Simulation summary

In the lab, CoFe2Si (F-43m) shows a saturation moment per atom of 1.248 μB (inverse Heusler Xa (Hg2CuTi type)). r²SCAN predicts that inverse Heusler CoFe₂Si has a magnetic moment of 1.31 μB/atom.
HSE predicts that rhombohedral ScInB₂O₆ [R-3] has a magnetic moment of 0.00 μB/atom.
r²SCAN gives orthorhombic CuSc₂Si₃ [Fmmm] a magnetic moment of 0.00 μB/atom.
r2SCAN+rVV10 gives MgHg2Te3 [Imm2] a magnetic moment of 0.00 μB/atom.